First-principles data

r2SCAN+SOC predicts that K2TlSbCl6 in No. 146 has a valence spin splitting of 0.00 meV, a valence spin splitting coefficient α of 0.16 eV Å, a conduction split off energy of 0.72 eV, a conduction spin splitting of 120 meV and a conduction spin splitting coefficient α of 0.92 eV Å. r2SCAN predicts that Sc2CoAl3 in No. 194 has a magnetisation of 0.026 T and a spin polarisation at Fermi level of -7 %. r2SCAN predicts that SrNiAl4Si2 in No. 123 has a bulk modulus of 92 GPa. r2SCAN gives Sr2PdHfO6 in No. 225 an elastic constant (C11) of 374 GPa, an elastic constant (C12) of 77.5 GPa and an elastic constant (C44) of 78.2 GPa. r2SCAN+U shifted to the HSE06 gap gives CrMoO4F in No. 129 a refractive index at long wavelengths of 2.04, an electronic permittivity of 4.18, a refractive index at 589 nm of 2.11, a birefringence at long wavelengths of 0.209, a birefringence at 589 nm of 0.239 and a Abbe number of 23. r2SCAN+rVV10 predicts that C8H8N2Br2 in No. 12 has a volume of 12 Å³/atom. Experiment gives it a volume of 12.27 Å³/atom (295 K, diffraction). r2SCAN+rVV10 gives K2NpSbSe4 in No. 10 an electrons per atom (filled shells, K 3p) of 6.0, a band centre from the valence band top (filled shells, K 3p) of -14.66 eV, an electrons per atom (filled shells, Np 6d) of 1.9, an electrons per atom (filled shells, Np 5f) of 4.2, a band centre from the valence band top (filled shells, Np 5f) of -0.69 eV and an electrons per atom (filled shells, Sb 5s) of 2.0. r2SCAN gives Ca4Ag3Au2 in No. 164 a colour CIELAB (L*) of 83, a colour CIELAB (a*) of 4, a colour CIELAB (b*) of -1 and a colour CIELAB (C*) of 4. r2SCAN gives V6CrNi in No. 65 an interband ε2 (3 eV) of 25 and an interband ε2 (5 eV) of 9.8. r2SCAN+U gives NpBrCl2 in No. 9 a mean Bader basin volume (Np) of 21.7 Å³, a mean Bader basin volume (Br) of 42.0 Å³ and a mean Bader basin volume (Cl) of 36.2 Å³. r2SCAN predicts that Hf2VIn in No. 123 has a shear modulus of 52.2 GPa, a Young's modulus of 136 GPa, a Poisson ratio of 0.30, a density of 10.9 g/cm³, a hydrostatic bulk modulus of 116 GPa and a universal anisotropy index of 1.4. r2SCAN+rVV10 gives Cs2Se4S in No. 2 an energy above hull of 30 meV/atom, a cohesive energy of 2.93 eV/atom and a density of 4.32 g/cm³.